First-principles data

SCAN gives titanium(III) oxyfluoride [No. 166] (biaxially strained by +0.5% in the (0001) plane) a magnetic moment per atom of 0.3 Bohr magnetons per atom.

PBEsol predicts that Pb2P2S7 [No. 5] (remark: doubtful) has an electron effective mass of 1.31 m0.

In the lab, unstrained TiO2 (I41/amd) shows a volume of 11.35 Å³/atom (298 K, diffraction). GFN1-xTB (tight binding) gives anatase titania [No. 141] (biaxially strained by -0.75% in the (001) plane) an atomic volume of 10 A^3/atom.

PBE gives Zr2Rh2BiSb [No. 160] (+1.5% [0001] uniaxial strain) a theoretical lowest direct bandgap of 1.408 eV.

LDA predicts that WAl [P4/mmm] has an atomic volume of 15 A^3/atom.

PBE gives RuRh [P2/m] a density of states at the Fermi level of 1.091 states/eV per atom.

r2SCAN predicts that V2SbO6 [No. 102] has a magnetic moment per atom of 0.3 Bohr magnetons per atom.

PBEsol gives SnBi [I-4m2] (+2.4% biaxial strain in the (100) plane) a length of lattice vector c of 3.314 angstrom, a density of 9.018 g/cm3, a mean NN distance of 3.144 angstrom, a smallest first-neighbour distance of bismuth of 3.144 angstrom, a longest Bi bond length in the first coordination shell of 3.314 angstrom and an out-of-plane strain ε⊥ for the (100) orientation of -3.997 %.

Experiment gives YNbO4 (C2/c) at ambient pressure a band gap of 4.1 eV. GW (G0W0 from PBE) predicts that yttrium niobate [No. 115] (external pressure of 12 GPa) has a theoretical lowest direct bandgap of 3.320 eV.

r2SCAN gives CuAu-I ordered In0.5Ga0.5As (remark: without LO-TO splitting) an ω_max(Γ) of 249 cm-1.

Experiment gives unstrained HfO2 (P21/c) a volume of 11.53 Å³/atom (diffraction). PET-OMAD-S (machine-learned potential) gives tetragonal hafnia (-2% [001] uniaxial strain) an atomic volume of 11 A^3/atom.

As measured, KO3Cl (monoclinic, P21/m) has a density of 2.32 g/cm³. PBE predicts that KO3Cl [No. 160] has a density of 2.264 g/cm3, a mean NN distance of 1.785 angstrom, a cell parameter a of 5.796 angstrom, a length of lattice vector c of 9.267 angstrom and a ⟨dNN⟩ (Cl site, 3-fold coordination) of 1.511 angstrom.

PBE predicts that SnSi3O8 [P2/m] has a ⟨dNN⟩ (Sn site, 6-fold coordination) of 2.037 angstrom.

GW (G0W0 from PBEsol) gives ordered TiPtSi0.5Ge0.5 [No. 115] (uniaxially strained by -3.6% along [100], zero transverse strain) a theoretical lowest direct bandgap of 1.125 eV.

rev-vdW-DF2 gives Mo2SeTe3 [P3m1] (+1.5% uniaxial strain along [11-20], other dimensions held) a strain energy per atom of 2.074 meV/atom and a σ (uniaxial, tension positive) of 1.923 GPa.

PBEsol gives SnSi [Pmma] an atomic volume of 27 A^3/atom.

r²SCAN+rVV10 gives LaPbPI2 [No. 187] a formation enthalpy of -0.7 eV per atom.

PET-MAD-S 1.6 (machine-learned potential) predicts that scheelite zirconium germanate (biaxially strained by +2.4% in the (110) plane) has a strain energy per atom of 13.26 meV/atom and a mean in-plane stress (negative in compression) of 8.235 GPa.

PBE gives Cs2YAgF6 [Fm-3m] (+4.5% biaxial strain in the (110) plane) a theoretical lowest direct bandgap of 3.523 eV.

AM05 predicts that HfWN [No. 8] (remark: doubtful: it includes the strain energy of another functional's geometry) has a formation enthalpy of -0.8 eV per atom.

PBE+D3(BJ) predicts that a freestanding sheet of CaPb3I8 (+3% equibiaxial in-plane strain) has an ionisation energy of 6.6 eV.

In experiments on Al0.25Ga0.75N (alloy, P63mc), the band gap is 3.95 eV (film, 106 nm, 300 K, spectroscopic ellipsometry). PBEsol gives ordered Al0.25Ga0.75N [No. 215] (with the lattice vectors of Sc3AlN4) a theoretical lowest direct bandgap of 1.146 eV.

When LiTaO3 (R3c) is measured, the Young's modulus is 200 GPa (approximate value). When LiTaO3 (trigonal, R3c) is measured, the shear modulus is 92.02 GPa (298 K, Hill average of measured adiabatic single-crystal elastic constants). SevenNet-0 (machine-learned potential) predicts that lithium tantalate [No. 63] has a GH of 20.30 GPa, a Young's modulus E in the Hill approximation of 55.13 GPa and an energy per atom referenced to the R3c structure of 146.0 meV/atom.

HSE06@PBE gives a sheet of ZrS2 a theoretical band gap of 2.1 eV.

SCAN predicts that GaAlN2 [P3m1] (+2% uniaxial strain along [11-20]) has a theoretical lowest direct bandgap of 3.335 eV.

PBEsol gives YLu2F9 [No. 164] (+2% [11-20] uniaxial strain) a theoretical band gap of 6.6 eV.

r2SCAN predicts that NaBe3MnF9 [No. 188] has a maximum site-projected spin moment of 4.650 μ_B.

PBEsol predicts that FeCo3 [No. 25] (biaxially strained by +1% in the (001) plane) has an atomic volume of 11 A^3/atom.

SevenNet-0 (machine-learned potential) gives FePtNi2 [No. 10] a formation enthalpy of 0.0 eV per atom.

As measured, unstrained MnTe (P63/mmc) has a volume of 24.89 Å³/atom (diffraction). PBEsol predicts that manganese(II) telluride [No. 63] (biaxially strained by +1.5% in the (001) plane) has an atomic volume of 22 A^3/atom.

GW (G0W0 from PBEsol) gives Ga3PAs2 [No. 44] (-2.25% [001] uniaxial strain) a theoretical band gap of 1.3 eV.

PET-OMAD-S (machine-learned potential) predicts that In4AlGaAs6 [No. 21] has an atomic volume of 26 A^3/atom.